Calculated properties

| formula | symmetry | case | functional | volume [Å³/atom] | observed |
|---|---|---|---|---|---|
| Ti<sub>4</sub>RhAl<sub>7</sub> | Pmmm, #47 | - | PET-OMat-S (machine-learned potential) | 15.7 | - |
| Ba<sub>4</sub>ICl<sub>7</sub> | Pm, #6 | - | vdW-DF-cx | 30.3 | - |
| NbTi<sub>2</sub>Mo<sub>3</sub>N<sub>6</sub> | P3m1, #156 | - | SevenNet-l3i5 (machine-learned potential) | 10.2 | - |
| TaC | P63/mmc | started as NiAs type | DFT (PBE) | 11.8 | TaC (Fm-3m): volume = 11.04 Å³/atom (diffraction) |